Calculated properties

| compound | space group | experiment | functional | result |
|---|---|---|---|---|
| Al2O3: the α-Al2O3(0001) surface with 1 Cl, 1 F and 2 H added, and 1 O removed, structure befe4e | - | - | PBEsol | energy from the start -0.90 eV |
| HfO2: monoclinic HfO2 with 2 Ta added, and 2 Hf and 1 O removed, in charge state +2, structure 70d07e | - | - | r2SCAN | energy from the start -0.29 eV |
| MgTeO4 | Cmmm | - | r2SCAN | volume 11.1 Å³ per atom |
| Na2GeTeO6 | R3, no. 146 | Na2GeTeO6 (P-31c): volume 11.96 Å³/atom (diffraction) | r2SCAN | volume 12.0 Å³ per atom |